DFT results

We ran rVV10 on CrF2 (P21/c) and found that its spin moment of chromium is 2.99 μ_B. Experiment gives it an ordered moment of 3.6 μB (monoclinic distorted rutile, for Cr, neutron powder diffraction).

We ran AM05 on CuCrO2 (R-3m) and found that its spin moment of chromium is 2.24 μ_B. When it is measured, the ordered moment is 2.8 μB (for Cr, give or take 0.2, the largest moment of an elliptical helix, at 5 K, by neutron diffraction, on a single crystal).

When C15 ZrCr2 is calculated with optB88-vdW, the spin moment of chromium is 0.00 μ_B.

We ran LAK on spinel MgCr2O4 and found that its spin moment of chromium is 2.46 μ_B. Measurements on MgCr2O4 (Fd-3m) find an ordered moment of 2.2 μB (spinel, for Cr).

We ran DFT-HSE06 on A15 Cr3Ga and found that its spin moment of chromium is 3.47 μ_B.

When PdCrO2 delafossite is calculated with DFT-PBEsol, the spin moment of chromium is 2.10 μ_B. In experiments on it, the ordered moment is 2.2 μB (for Cr, at 2 K, by neutron diffraction, on a single crystal).

When CdCr2Se4 spinel (using the r²SCAN-relaxed structure) is calculated with PBEsol with its own U and V, the spin moment of chromium is 3.34 μ_B.

We ran LAK on pseudo-hollandite TlCr5Se8 and found that its spin moment of chromium is 2.99 μ_B.

When kosmochlor (NaCrSi2O6) is calculated with BEEF-vdW, the spin moment of chromium is 2.41 μ_B. Experiment gives NaCrSi2O6 (C2/c) an ordered moment of 2.3 μB (for Cr).

When HgCr2S4 (Fd-3m) is calculated with DFT (LDA), the spin moment of chromium is 2.46 μ_B. In the lab, it shows an ordered moment of 2.71 μB (for Cr, 4.2 K).

We ran SCAN on 1T-CrTe2 and found that its spin moment of chromium is 2.97 μ_B.

We ran r²SCANh on CrCl2 (Pnnm) and found that its spin moment of chromium is 3.44 μ_B. Experimentally, it has an ordered moment of 3.68 μB (for Cr, 4.2 K).

We ran B3LYP on bcc Cr and found that its spin moment of chromium is 3.09 μ_B. Experimentally, it has an ordered moment of 0.59 μB (for Cr).

We ran B3LYP on Cr7C3 (Pnma) and found that its spin moment of chromium is 2.88 μ_B.

We ran vdW-DF-cx on Cr23C6 (Fm-3m) and found that its spin moment of chromium is 0.00 μ_B.

We ran rVV10 on Cr2GaC (P63/mmc) and found that its spin moment of chromium is 0.60 μ_B.

When Cr2O3 (R-3c) is calculated with r²SCAN0, the spin moment of chromium is 2.44 μ_B. In experiments on it, the ordered moment is 2.76 μB (corundum, for Cr, extrapolated to 0 K).

We ran rev-vdW-DF2 on marcasite CrSb2 and found that its spin moment of chromium is 2.56 μ_B. Measurements on it find an ordered moment of 1.94 μB (marcasite/loellingite type, for Cr, 4 K, neutron diffraction).

When Cr5Si3 (I4/mcm) is calculated with B3LYP, the spin moment of chromium is 3.19 μ_B and the spin moment of silicon is 0.03 μ_B.

When perovskite SmCrO3 is calculated with r²SCANh (remark: 4f moments left out), the spin moment of chromium is 2.38 μ_B.

When B20 CrSi is calculated with RPBE, the spin moment of chromium is 0.62 μ_B.

We ran AM05 on K3Cr2P3S12 (P21/c) (remark: it relaxed far from the starting structure) and found that its spin moment of chromium is 2.57 μ_B.

We ran r²SCAN+D3 on Cr2N (P-31m) and found that its spin moment of chromium is 1.93 μ_B.

We ran MS2 on ZnCr2O4 (Fd-3m) and found that its spin moment of chromium is 2.36 μ_B.